First-principles data

compound  space group  system  functional  remark  computed minimum direct band gap [eV]  expt.
TaNbO5  Pm  biaxially strained by +1.2% in the (001) plane  HSE06 hybrid DFT  -  3.333  -
AgVO3  Fd-3m  -  DFT (PBEsol)  -  0.973  -
InAl5Sb6  P3m1  -  DFT (PBEsol)  -  0.826  -
defect chalcopyrite CdIn2Te4  I-4  -  PBEsol0  -  2.082  smallest direct gap = 1.25 eV (293 K, unpolarized, optical absorption)
AuBiF4  Cmmm  -  PBE+D3(BJ)  -  0.598  -
Ge2As2Te5  P-3m1  -  DFT-LDA  -  0.393  -
Ba3ZrTi2O9  Pmm2  -  rSCAN  -  3.062  -
ZrSSe  -  2D sheet, in the unit cell of SnSSe  DFT (PBEsol)  -  1.208  -
YInGa4Al2N8  Pm  +1.2% uniaxial strain along [100]  PBE0@PBE  -  3.262  -
KLaSiS4  P21/m  biaxially strained by -1.2% in the (001) plane  mBJ  -  2.903  -
TiSnS4  Imma  at 4 GPa  LAK  -  0.466  -
CsCu2F3  Cmcm  -  WC  -  1.130  -
Ba2ZrSnO6  Fm-3m  at 6 GPa  HSE06@PBE  -  6.505  BaZr0.5Sn0.5O3 (alloy, Pm-3m) at ambient pressure: band gap = 4.2 eV (UV-vis diffuse reflectance at room temperature)
Cd2STe  P3m1  -  PBE+D3(BJ)  doubtful: the gap is so narrow that the bands may be crossed or inverted  0.039  -
cubic perovskite KZnF3  -  +2% [001] uniaxial strain  GW (G0W0@PBE)  -  8.797  -
Pb2HfSnO6  Fm-3m  -  DFT (PBE)  -  2.518  -
BiAlO3  P63/mmc  -  PBEsol+D3(BJ)  -  1.545  -
Cu2ZnSnSe4  I-42m  biaxially strained by +0.5% in the (100) plane  HSEsol  -  0.380  unstrained Cu2ZnSnSe4 (I-4): band gap = 1.05 eV (single crystal, electrolyte electroreflectance)
BaHf2O5  C2/m  +1.5% [010] uniaxial strain  HSE06@PBE  -  5.524  -
ScGaO3  R3c  in the unit cell of InGaO3  r²SCANh  -  5.020  -
W2TeO9  Cmmm  -  PBE0@PBE  -  3.677  -
BaSrTi2O6  Amm2  -  PBE0  -  4.203  BaSrTi2O6 (alloy, Pm-3m): smallest direct gap = 3.96 eV (film, optical transmittance)
β-quartz SiO2  -  -1.5% [1-100] uniaxial strain  HSE06@PBE  -  7.611  unstrained SiO2 (P42/mnm): optical gap = 8.75 eV (single crystal, 290 K, optical absorption threshold)
CaSrHf2O6  Amm2  -  DFT (PBEsol)  -  4.174  -